DFT results

[r2SCAN] MgTl₂SiSe₄ (I-42m), biaxially strained by -1% in the (001) plane: volume = 26.6 Å³ per atom
[PBEsol] SrSb2SnO6 (R3): lowest q = 0 optical phonon frequency ν_opt (minus sign if imaginary) = 63.43 1/cm, average electronic part of the relative permittivity = 4.332, n_∞ (orientational average) = 2.081
[AM05] antiperovskite Sr3SnO (Pm-3m), -0.8% uniaxial strain along [001] (remark: without LO-TO splitting): top zone-centre optical mode = 256 1/cm
[PET-MAD-S 1.6 (machine-learned potential)] Ag₂CdGeSe₂Te₂ (C2): Voigt–Reuss–Hill shear modulus = 12.98 GPa, polycrystalline Young's modulus (Hill) = 35.46 GPa, Hill-averaged Poisson ratio = 0.366, polycrystalline longitudinal sound velocity = 3.257 km/s, S-wave velocity of the polycrystalline material = 1.498 km/s, Debye temperature from elastic constants = 163.2 K
[HSE06] molybdenum(VI) oxide-II, [001] axis strained uniaxially by -0.75%: theoretical energy band gap = 3.33 eV; vs measured: unstrained MoO3 (orthorhombic layered, Pnma): band gap 3.0 eV
[PET-OMat-S (machine-learned potential)] Cu₂InCoSe₄ (I-42m): volume = 23.0 Å³ per atom
[PBEsol] Si₆CSn₄Ge (P1): heat of formation = 0.24 eV per atom
[r2SCAN] V2AlC (R-3m), on the lattice of Ti2AlC: density of states N(E) averaged over approximately E_F ± 0.2 eV = 0.890 states/eV per atom, average Fermi velocity = 2.407 10⁵ m/s, polarization-averaged intraband plasma energy = 3.585 eV, intraband plasma energy for polarisation parallel to the basal plane = 3.413 eV, product of resistivity and electron mean free path, averaged over directions = 12.18 10⁻¹⁶ Ω m², product of resistivity and electron mean free path in the ab plane = 13.50 10⁻¹⁶ Ω m²
[SevenNet-0 (machine-learned potential)] Mn₂Ge (P6₃/mmc): lowest q = 0 optical phonon frequency ν_opt (minus sign if imaginary) = -105.4 1/cm
[r2SCAN] TiCoSi (P-62m), [11-20] axis strained uniaxially by +1.2% (remark: without LO-TO splitting): top zone-centre optical mode = 453 1/cm
[MS0] InAl₂GaP₂Sb₂ (Pm): direction-averaged hole mass m_h (harmonic mean) = 0.239 m0
[r2SCAN] TiAgCo₄ (F-43m) (remark: doubtful): density of states N(E) averaged over approximately E_F ± 0.2 eV = 0.979 states/eV per atom, spin polarization near the Fermi level = -51.02 %, maximum local spin moment = 1.830 μB
[r2SCAN+D3(BJ)] AgHfNbO₅ (C2/c) (remark: doubtful: it includes the strain energy of another functional's geometry): heat of formation = -2.62 eV per atom
[HSE06] CsRbO₂Cl (Cm): heat of formation = -1.12 eV per atom
[LDA] TiTeHI (R3m): direction-averaged hole mass m_h (harmonic mean) = 0.897 m0, Voigt–Reuss–Hill shear modulus = 25.18 GPa, polycrystalline Young's modulus (Hill) = 62.86 GPa, C11 = 141.2 GPa, C12 = 40.07 GPa
[HSE06] ditantalum silicide (I4/mcm), biaxially strained by +1.2% in the (110) plane (remark: without LO-TO splitting): top zone-centre optical mode = 426 1/cm
[r2SCAN] CaSnTi₂O₆ (Amm2): S-wave velocity of the polycrystalline material = 3.409 km/s, Debye temperature from elastic constants = 482.1 K
[OFR2] HgCd₃S₂Se₂ (R3m) (remark: doubtful: the gap is so narrow that the bands may be inverted): direction-averaged hole mass m_h (harmonic mean) = 0.114 m0
[PBEsol] Sr₂ZnO₂Br₂ (C2/m), biaxially strained by +0.5% in the (100) plane: lowest q = 0 optical phonon frequency ν_opt (minus sign if imaginary) = 59.34 1/cm, average electronic part of the relative permittivity = 3.871, n_∞ (orientational average) = 1.968
[PBEsol] Al₂CTe (I-42d) (remark: doubtful): average electronic part of the relative permittivity = 9.579, average lattice thermal conductivity at room temperature = 17.65 W/(m·K), κ_ph(300 K) perpendicular to the c axis = 17.79 W/(m·K), c-axis lattice thermal conductivity at room temperature = 17.38 W/(m·K), directionally averaged lattice thermal conductivity at room temperature without isotope scattering = 18.88 W/(m·K), n_∞ (orientational average) = 3.095
[r2SCAN+rVV10] FeOsC₈O₈ (C2/m): volume = 14.4 Å³ per atom
[PET-MAD-S 1.6 (machine-learned potential)] Ag₂InGaF₆ (C2/m): heat of formation = -2.05 eV per atom
[HSE06] La₂Rh (P-3m1): lowest q = 0 optical phonon frequency ν_opt (minus sign if imaginary) = 70.57 1/cm
[r2SCAN] lead tetrafluoride (I4₁/amd): volume = 13.2 Å³ per atom; vs measured: PbF4 (I4/mmm): volume 14.48 Å³/atom (diffraction)